Computed values

niobium arsenide [I4_1md, tetragonal] (+2% biaxial strain in the (110) plane) was studied in DFT (PBEsol), where its strain energy equals 15.70 meV/atom and its average in-plane stress (tensile positive) equals 7.190 GPa.
YMn2Ga2C [P4/mmm] was studied in HSE06 hybrid DFT, where its bulk modulus equals 100 GPa.
Within r2SCAN meta-GGA, In2N [I41/amd] is found to have an E_f of 0.39 eV per atom.
H2 Hf1 Te1 [R3m, rhombohedral] was studied in DFT-LDA (remark: doubtful: the gap is so narrow that the bands may be crossed or inverted), where its calculated Eg equals 0.07 eV.
platinum monoboride [P6_3/mmc, hexagonal] was studied in r2SCAN+SOC, where its E_f equals 0.09 eV per atom.
Within r2SCAN meta-GGA, Hg4 S1 Se3 [R-3m, rhombohedral] is found to have a wavenumber of the lowest-lying optical phonon at the Brillouin zone centre (negative if imaginary) of -108.7 cm-1.
Ag5 Br1 I4 [I4/mmm, tetragonal] (-1% biaxial strain in the (110) plane) was studied in r2SCAN meta-GGA, where its strain energy equals 1.078 meV/atom and its average in-plane stress (tensile positive) equals -0.638 GPa.
Within DFT (PBEsol), Cu2 In1 Pd1 [P4/mmm, tetragonal] is found to have an electronic DOS in a window of about ±0.2 eV centered on the Fermi energy of 0.393 states/eV per atom, an average band velocity magnitude at EF of 7.133 10⁵ m/s, a modulus of rigidity (Hill average) of 47.39 GPa, an aggregate Young's modulus Y (VRH) of 128.4 GPa, an elastic stiffness constant C11 of 192.2 GPa and an elastic stiffness constant C12 of 129.0 GPa.
Ag4 Al1 Y1 [F-43m, cubic] was studied in SevenNet-l3i5 (machine-learned potential), where its polycrystalline longitudinal elastic wave velocity vl equals 3.760 km/s, its S-wave velocity of the polycrystalline material equals 1.687 km/s and its Debye temperature (elastic) equals 207.4 K.
Within r2SCAN meta-GGA, C3 Hf1 Nb1 Ta1 [Imm2, orthorhombic] (-0.5% uniaxial strain along [100]) is found to have a cell volume per atom of 11.5 Å³ per atom.
B2 VFe was studied in DFT (PBEsol), where its cell volume per atom equals 11.4 Å³ per atom. Experimentally, it has a volume of 12.32 Å³/atom (diffraction).
Within OFR2, Nb1 Ru1 Ta2 [P4/mmm, tetragonal] (-0.75% biaxial strain in the (100) plane) is found to have a cell volume per atom of 16.3 Å³ per atom.
Within r2SCAN+D3(BJ), NbMoSSe3 [P3m1] is found to have a calculated Eg of 0.00 eV.
HfZrSn2Se8 [I-4m2] was studied in GAM, where its electronic DOS in a window of about ±0.4 eV centered on the Fermi energy equals 0.320 states/eV per atom.
Within r2SCAN+rVV10, Cd2 Cl1 I5 Mn1 [Cm, monoclinic] (+3% uniaxial strain along [100], other dimensions held) is found to have a largest local magnetic moment (spin contribution) of 4.538 Bohr magnetons, a strain energy of 4.350 meV/atom and a uniaxial stress (tension positive) of 1.311 GPa.
Within DFT (PBEsol), Pt4 V1 [I4/m, tetragonal] is found to have an elastic stiffness constant C33 of 390.1 GPa, an elastic stiffness constant C44 of 145.0 GPa, a Poisson's ratio (Hill) of 0.326, a polycrystalline longitudinal elastic wave velocity vl of 4.761 km/s, a S-wave velocity of the polycrystalline material of 2.420 km/s and a Debye temperature (elastic) of 330.9 K.